vdW-DF2 gives AlB2N2P in I-4m2 (remark: without LO-TO splitting) a highest optical phonon frequency at Γ of 905 1/cm. GGA-PBEsol gives ScCu5 in F-43m (remark: without LO-TO splitting) a highest optical phonon frequency at Γ of 362 1/cm. GGA-PBEsol predicts that Ba4Au in Pm-3m (remark: without LO-TO splitting) has a highest optical phonon frequency at Γ of 104 1/cm. PET-OMAD-S (machine-learned potential) gives rock-salt ScN in Fm-3m (remark: without LO-TO splitting) a highest optical phonon frequency at Γ of 340 1/cm. Measurements on ScN (Fm-3m) find a highest zone-centre phonon of 340.7 cm⁻¹ (film, spectroscopic ellipsometry). r²SCAN gives LiC2S2 in C2/m (remark: without LO-TO splitting) a highest optical phonon frequency at Γ of 1486 1/cm. GGA-PBEsol predicts that AgCuHgSnS4 in I-4 (+1.5% (100) biaxial strain) (remark: without LO-TO splitting) has a highest optical phonon frequency at Γ of 325 1/cm. PET-MAD-S 1.6 (machine-learned potential) gives Zn2Cu in P4/nmm (using the Ag2Cu cell parameters) (remark: without LO-TO splitting) a highest optical phonon frequency at Γ of 170 1/cm. BEEF-vdW gives tungsten digermanide in I4/mmm (+0.75% [100] uniaxial strain) (remark: without LO-TO splitting) a highest optical phonon frequency at Γ of 260 1/cm. GGA-PBEsol gives Ca2Mg2AsTe2Cl in Imm2 (remark: without LO-TO splitting) a highest optical phonon frequency at Γ of 278 1/cm. HSE gives rutile-type iridium(IV) oxide (-2% [100] uniaxial strain) (remark: without LO-TO splitting) a highest optical phonon frequency at Γ of 777 1/cm. As measured, unstrained IrO2 (rutile, P42/mnm) has a highest zone-centre phonon of 752 cm⁻¹ (A1g, highest of Raman-active modes only, Raman scattering). MACE-MPA-0 (machine-learned potential) gives delafossite LaCuO2 (remark: without LO-TO splitting) a highest optical phonon frequency at Γ of 618 1/cm. Measurements on it find a highest zone-centre phonon of 652 cm⁻¹ (3-layer polytype, powder, Raman). MACE-MPA-0 (machine-learned potential) gives Mn2FeAl3 in P4/mmm (remark: without LO-TO splitting) a highest optical phonon frequency at Γ of 322 1/cm.